According to r²SCAN, tin-site vanadium in stannite-type SnZnCu<sub>2</sub>Se<sub>4</sub> (1 in 4) has a net spin magnetic moment per cell of 1.069 Bohr magnetons and a maximum site-projected spin moment of 1.598 Bohr magnetons.
At the Stillinger-Weber (force field) level, ordered Cd<sub>0.5</sub>Zn<sub>0.5</sub>S<sub>0.5</sub>Se<sub>0.5</sub> [P3m1, #156] shows a V/N of 24 A^3/atom.
According to LAK, aluminum-site silicon (Si<sub>Al</sub>) (site 2 of 2) in D022 Al<sub>3</sub>V (1 in 27) (remark: doubtful: it includes the strain energy of another functional's geometry) has a substitutional energy of 0.4 eV.
At the GGA-PBE level, a (11-20)-oriented delafossite CoPdO<sub>2</sub> surface [R-3m, #166] (7.2 Å film) shows an electronic DOS in a window of about ±0.2 eV centered on the Fermi energy of 0.570 states/eV per atom.
At the r²SCAN level, HfZr2GeO8 [Pmmm] (remark: doubtful: it includes the strain energy of another functional's geometry) shows a formation energy from the elements of -3.2 eV per atom.
Experimentally, ZrN (Fm-3m) has a formation enthalpy of -365.3 kJ/mol, or -1.8928 eV/atom (298.15 K). At the SevenNet-0 (machine-learned potential) level, rock-salt ZrN [Fm-3m] shows a formation energy from the elements of -1.7 eV per atom.
At the MACE-MPA-0 (machine-learned potential) level, the (11-20) surface of MoSi3C4 [P3m1] (7.8 Å film) shows a surface energy per unit area of 2.4 J m-2.
At the rev-vdW-DF2 level, a sheet of CrFeBr6 [R3] (1 layer) (remark: not the ground state) shows a ⟨d<sub>NN</sub>⟩ of 2.508 Å, a geometric thickness (center to center of the outermost atoms) of 2.910 Å and a unit-cell parameter a of 6.370 Å.
According to r²SCAN+D3(BJ), Br substituting for Te (site 2 of 3) in Ga4Te3Se [P3m1] (1 in 12) has a unit-cell parameter a of 3.998 Å, a c lattice constant of 16.70 Å, a mean dopant-site bond length (CN = 3) of 2.689 Å and a relative change in mean atomic volume of -0.552 %.
According to GGA-PBE, a (100)-oriented rutile HfO<sub>2</sub> surface (12.1 Å film) has a ⟨d<sub>NN</sub>⟩ of 2.042 Å, a z<sub>max</sub> − z<sub>min</sub> of the slab's atomic positions of 11.76 Å and a minimum nearest-neighbour distance of 1.995 Å.
According to optB88-vdW, a 2D sheet of YLaO<sub>2</sub>I<sub>2</sub> [Imma, #74] (1 layer) has a VBM depth below vacuum of 6.4 eV.
Experiment gives bulk Rh2O3 (corundum, R-3c) an optical gap of 1.22 eV (298 K, indirect, reflectance). According to r²SCAN, a (0001)-oriented alpha-Rh<sub>2</sub>O<sub>3</sub> surface (6.9 Å film) has a theoretical bandgap of 0.5 eV.
At the GGA-PBEsol level, Zn5CdSe3Te3 [P31m] shows a V/N of 26 A^3/atom.
At the PET-OMAD-S (machine-learned potential) level, a (11-20)-oriented ordered Hg<sub>0.5</sub>Zn<sub>0.5</sub>Se<sub>0.5</sub>Te<sub>0.5</sub> surface [P3m1, #156] (4.3 Å film) shows a surface energy per unit area of 0.1 J m-2.
At the GGA-PBEsol level, vanadium-site molybdenum (Mo<sub>V</sub>) in TiVHf<sub>2</sub>Si<sub>4</sub> [Pm, #6] (1 in 4) shows an electronic DOS in a window of about ±0.4 eV centered on the Fermi energy of 0.495 states/eV per atom.
According to r²SCAN, a 2D sheet of PbSiCS [R3m, #160] (2 layers) (remark: doubtful) has a conduction band minimum below the vacuum level of 3.7 eV.
At the GGA-PBEsol level, silicon-site aluminum (AlSi) (site 2 of 3) in ordered Sn<sub>1.5</sub>Si<sub>1.5</sub>N<sub>4</sub> [Pm, #6] (1 in 6) (remark: doubtful: the moment doesn't fit the electron count, so bands are partly filled on this k-mesh) shows a net spin magnetic moment per cell of 0.788 Bohr magnetons and a maximum site-projected spin moment of 0.097 Bohr magnetons.
According to GGA-PBEsol, a (100)-oriented alpha-LiSiNO surface (13.0 Å film) has a conduction band minimum below the vacuum level of 2.4 eV.
According to PBE+D3(BJ), a neutral missing zirconium atom (VZr) in ZrSe<sub>3</sub> [P2<sub>1</sub>/m, #11] (32-atom cell) has an average nearest-neighbor outward relaxation at the defect site of -0.011 Å and a largest displacement magnitude among host-lattice atoms of 0.465 Å.
According to r²SCAN, PbGe<sub>7</sub> [Pmm2, #25] has an electronic DOS in a window of about ±0.4 eV centered on the Fermi energy of 0.053 states/eV per atom.
According to WC, ordered In<sub>0.75</sub>Ga<sub>0.25</sub>Sb [P-43m, #215] has a formation energy from the elements of -0.1 eV per atom.
At the GGA-PBE level, a (100)-oriented BiCuAu surface [P4/nmm, #129] (4.2 Å film) (remark: doubtful: it includes the strain energy of another functional's geometry) shows a surface energy per unit area of 0.6 J m-2.
At the PBE+D3(BJ) level, a 2D sheet of ordered GaTe<sub>0.5</sub>Se<sub>0.5</sub> [P6<sub>3</sub>mc, #186] (4 layers) shows a hole conductivity effective mass (directional harmonic mean) of 1.249 m_e.
Measurements on Cu2TlTe2 (I4/mmm) find c = 15.21 Å (single crystal, single-crystal X-ray diffraction). At the GGA-PBEsol level, Cu2TlTe2 [I4/mmm] shows a unit-cell parameter a of 3.915 Å and a c lattice constant of 15.33 Å.
According to PBEsol+D3, germanium-site lead (PbGe) in a sheet of GeS (1 in 16) (remark: doubtful) has a conduction band minimum below the vacuum level of 3.5 eV.
According to GGA-PBEsol, Ga<sub>3</sub>As<sub>2</sub>N [I-4m2, #119] has a V/N of 18 A^3/atom.
According to PBE+D3(BJ), a sheet of AlNbTe4 [P2/m] (1 layer) has an E<sub>vac</sub> − E<sub>F</sub> of 4.9 eV.
At the GFN1-xTB (tight binding) level, MoNbS<sub>4</sub> [Cm, #8] (remark: doubtful: it relaxed to a cell whose proportions differ from the given one's by over 8%) shows an electronic DOS in a window of about ±0.4 eV centered on the Fermi energy of 0.579 states/eV per atom.
According to DFT-LDA, a (311)-oriented face-centered cubic Cu surface (12.8 Å film) has an electronic DOS in a window of about ±0.2 eV centered on the Fermi energy of 0.286 states/eV per atom.
According to PET-OMat-S+D3(BJ) (machine-learned potential), neutral antisite silver on the cesium sublattice (AgCs) in AgScCs<sub>2</sub>Cl<sub>6</sub> [Fm-3m, #225] (30-atom cell, from the pure elements) has an E<sub>f</sub> of 4.5 eV.
According to PBE0@PBE, a (110)-oriented C surface [Fd-3m, #227] (12.6 Å film, hydrogen-capped) has a VBM depth below vacuum of 3.9 eV.
At the WC level, the (100) surface of LiFeP [P4/nmm] (9.2 Å film) (remark: doubtful: it includes the strain energy of another functional's geometry) shows a surface energy per unit area of 1.8 J m-2.